Simulation summary

formula, symmetry, case, measured, theory, result
ZrHfCN, Cm, +1% biaxial strain parallel to (010), -, CHGNet 0.3.0 (machine-learned potential), cell volume per atom 12.5 A^3/atom
AlSb, F-43m, -, volume = 28.86 Å³/atom (diffraction), PBE, cell volume per atom 30.1 A^3/atom
YCdInO4, R3m, at 7.5 GPa, -, PBE, calculated direct band gap 1.231 eV
NaScSTe, R3m, "R3m site ordering, fraction of unlike pairs = 50%", -, PET-OMAD-S (machine-learned potential), "E − E(R3m order, 33% unlike pairs) 12.88 meV/atom"
zincblende aluminum phosphide, -, "uniaxial strain ∥ [110]: +1.6%, transverse dimensions constant", unstrained AlP (F-43m): smallest direct gap = 3.62 eV (experimental value from Madelung's handbook), PBE, calculated direct band gap 3.053 eV
AsSb3STe5, R3m, -, -, RPBE+D3(BJ), harmonic mean of the directional hole effective masses 0.137 mₑ
Ta6CN2, C2/m, "(001) in-plane biaxial strain of +2.4%, no out-of-plane cell relaxation", -, PET-OMat-S (machine-learned potential), elastic strain energy 25.11 meV/atom; mean biaxial stress (tension positive) 11.52 GPa
Zn3S2Se, P3m1, +1.2% biaxial strain parallel to (11-20), -, LDA, harmonic mean of the directional hole effective masses 0.287 mₑ